Simulation summary

TaTiV2O8 in Cm, -3% biaxial strain in the (001) plane, other dimensions held by GGA-PBEsol → magnetization M 0.25 μ_B/atom
GdRu4Ga8 in I4/mmm, +3% biaxial strain in the (001) plane by GGA-PBEsol → magnetization M 0.44 μ_B/atom
NiPO4 in P3121 by GGA-PBEsol → magnetization M 0.50 μ_B/atom
CoNiCu2 in P3m1, -2.4% biaxial strain in the (0001) plane by GGA-PBEsol → magnetization M 0.45 μ_B/atom
Fe3Mn in P4/mmm by GGA-PBE → magnetization M 1.78 μ_B/atom
VWO4 in Pmn21 by BLYP → magnetization M 0.29 μ_B/atom
CrSBr in Pmmn, ε_[001] = +0.8%, uniaxial by rSCAN → magnetization M 1.00 μ_B/atom [observed: unstrained CrSBr (orthorhombic layered van der Waals, Pmmn): saturation moment per atom 0.9167 μB (single crystal, in a saturating field, magnetization)]
NiFeB2 in Amm2, under +1.5% shear between [001] and [010] by vdW-DF2 → magnetization M 0.29 μ_B/atom
tetragonal MoO2 by LDA (VWN) → magnetization M 0.00 μ_B/atom
ReMoS2Se2 in P3m1 by LDA → magnetization M 0.00 μ_B/atom
MnCo3 in P4/mmm by GGA-PBEsol → magnetization M 2.03 μ_B/atom [observed: Co0.75Mn0.25 (alloy, Fm-3m): saturation moment per atom 0.5 μB (magnetisation)]
MnN in I-4m2, -0.75% isotropic strain within the (001) plane by GGA-PBE → magnetization M 0.00 μ_B/atom